First-principles data

optB86b-vdW gives NbW2Pt2Al4 [C222] (at 4 GPa) (remark: doubtful: the average over energy may be far from the value at the Fermi level itself, and can even change the other way) a density of states within about 0.2 eV of the Fermi level of 0.689 states/eV per atom. DFT-r2SCAN gives Mg₃SnGe₅P₆ [Cm, No. 8] a density of states within about 0.4 eV of the Fermi level of 0.229 states/eV per atom. DFT-HSE06 gives CsMg₄SbAs₂ [P4/mmm, No. 123] a volume of 29.0 Å³ per atom. optB88-vdW gives MgCd₂Zn₂O₅ [C222₁, No. 20] (remark: doubtful: it includes the strain energy of another functional's geometry) an energy relative to the I-4m2 order of -5.476 meV/atom. DFT-PBEsol gives CdPb₂ZnO₄ [Imm2, No. 44] (at 2.5 GPa) a calculated smallest direct gap of 1.347 eV. AM05 predicts that MnCoBi₃ [Cmmm, No. 65] (+5.4% shear strain between [001] and [010]) has a magnetic moment of 0.77 μB per atom. DFT-PBEsol predicts that TiSnPtTe₆ [Cm, No. 8] (remark: doubtful: it relaxed to a cell whose proportions differ from the given one's by over 8%) has a volume of 27.4 Å³ per atom. r²SCAN+D3(BJ) gives GaAlPSb [P3m1, No. 156] a formation energy of -0.28 eV per atom. HSE06+D3 gives InSb₃S₂Te₄ [Pm, No. 6] (-1% biaxial strain in the (001) plane) a volume of 30.0 Å³ per atom. MVS predicts that NiMn [P4/mmm, No. 123] has a density of states within about 0.4 eV of the Fermi level of 0.791 states/eV per atom and a largest spin moment on one atom of 3.441 μB. DFT-HSE06 gives Bi₂SbAsS₆Se₂ [P1, No. 1] a formation energy of -0.10 eV per atom. DFT-HSE06 gives Pb₃Si₁₃ [R3m, No. 160] (+3% uniaxial strain along [0001]) a density of states within about 0.4 eV of the Fermi level of 0.117 states/eV per atom. DFT-PBEsol gives Co₂Pt [C2/m, No. 12] (spins up-down-up-down) a mean distance to the nearest neighbour of 2.468 Å. rVV10 predicts that C8H18N2O4 [C2/m] (at 1 GPa) (remark: doubtful) has a hole mass (harmonic mean over directions) of 4.082 m_e. In experiments on C2H5NO2 (P31) at ambient pressure, the optical gap is 4.86 eV (UV-vis transmission). HSE06+D3 predicts that C₂H₅NO₂ [P3₁, No. 144] (at 4 GPa) has a calculated band gap of 6.82 eV. DFT-r2SCAN gives Ba₃PtPd₈ [R3̄m, No. 166] (on the lattice of Ca3PtPd8) a bulk modulus of 166 GPa. PET-MAD-S 1.6 (machine-learned potential) predicts that In₄Al₃P₅As₂ [R3m, No. 160] (remark: without LO-TO splitting) has a highest zone-center phonon of 447 cm⁻¹. DFT-HSE06 predicts that CsK₂F₃ [P3̄m1, No. 164] has a formation energy of -2.75 eV per atom. MS1 gives C4H6N4O3Se2 [P-1] (-2.4% biaxial strain in the (100) plane, other dimensions held) a calculated band gap of 3.42 eV. DFT-HSE06 gives Ac₂SeTeBr₂ [P3̄m1, No. 164] a density of 7.204 g/cm³, a mean distance to the nearest neighbour of 3.215 Å, a lattice constant a of 5.242 Å, a lattice constant c of 7.948 Å and a mean distance from the Br site to its 3 nearest neighbours of 3.031 Å. DFT-r2SCAN gives TiTa₂NiSi₄ [Pm, No. 6] a density of states within about 0.2 eV of the Fermi level of 0.327 states/eV per atom. DFT-HSE06 gives Cd2MgWO6 [P21/c] a calculated band gap of 3.97 eV. DFT (LDA) gives V₂OH₂F₂ [C2/c, No. 15] (+3.6% shear strain between [010] and [001]) a magnetic moment of 0.57 μB per atom. TPSS predicts that Zr₂TaTe₆ [C2/m, No. 12] (remark: doubtful: it includes the strain energy of another functional's geometry) has a formation energy of -0.70 eV per atom. PET-OMat-S+D3(BJ) (machine-learned potential) gives Cd5Hg3S8 [P3m1] (+1.6% biaxial strain in the (11-20) plane, other dimensions held) an energy relative to the unstrained cell of 4.954 meV/atom and a mean in-plane stress, positive in tension of 1.889 GPa. DFT-r2SCAN gives MoRuCo [P63/mmc] (+0.75% uniaxial strain along [1-100]) a mean transverse strain of -0.209 %. DFT-r2SCAN gives strontium aluminum niobate [P4/mmm, No. 123] a volume of 12.0 Å³ per atom. r²SCAN+D3(BJ) predicts that HfSn2PtTe8 [P2/m] has a density of 7.261 g/cm³, a mean distance to the nearest neighbour of 2.795 Å, a lattice constant a of 6.491 Å, a lattice constant b of 7.990 Å, a lattice constant c of 7.194 Å and a β of the conventional cell of 90.20 °. DFT-r2SCAN predicts that Ba₃ZnP₂O [P4/mmm, No. 123] has a volume of 31.2 Å³ per atom. DFT-r2SCAN gives CuHgScTe₃ [Cm, No. 8] a density of 5.993 g/cm³, a mean distance to the nearest neighbour of 2.664 Å, a lattice constant a of 14.80 Å, a lattice constant b of 4.501 Å, a lattice constant c of 6.371 Å and a β of the conventional cell of 115.4 °. r²SCAN+D3(BJ) gives Ca2Cu6P5 [I4/mmm] (-0.8% biaxial strain in the (001) plane) a density of states within about 0.4 eV of the Fermi level of 0.190 states/eV per atom. DFT-r2SCAN predicts that Pb₃Ge₃S₂Se₄ [P3̄m1, No. 164] has a formation energy of -0.39 eV per atom.